First-principles data

We ran PET-MAD-S 1.6 (machine-learned potential) on ZrTaB<sub>2</sub> (R-3m, rhombohedral) and found that its volume is 13.4 Å³/atom.
We ran optB88-vdW on Al<sub>3</sub>Co (Pm-3m, cubic) and found that its volume is 13.6 Å³/atom.
When M-type yttrium orthotantalate is calculated with DFT-PBEsol, the volume is 12.1 Å³/atom. As measured, YTaO4 (P2/c) has a volume of 12.22 Å³/atom (diffraction).
We ran PBE+D3(BJ) on BiSbGa<sub>2</sub>Te<sub>6</sub> (Pm, monoclinic) and found that its volume is 32.1 Å³/atom.
We ran DFT (r2SCAN) on germanium-I and found that its volume is 22.8 Å³/atom. In experiments on it, the volume is 22.64 Å³/atom (298 K, diffraction).
We ran PET-OMat-S (machine-learned potential) on willemite-II trisilicon tetranitride (I-43d, cubic) and found that its volume is 9.8 Å³/atom. When Si3N4 (P63/m) is measured, the volume is 10.40 Å³/atom (295 K, diffraction).
When Co2Si (Pnma) is calculated with SevenNet-0 (machine-learned potential), the volume is 10.7 Å³/atom. When it is measured, the volume is 10.89 Å³/atom (diffraction).
When ordered CdTe<sub>0.25</sub>S<sub>0.25</sub>Se<sub>0.5</sub> (Pm, monoclinic) is calculated with PET-OMat-S (machine-learned potential), the volume is 30.5 Å³/atom.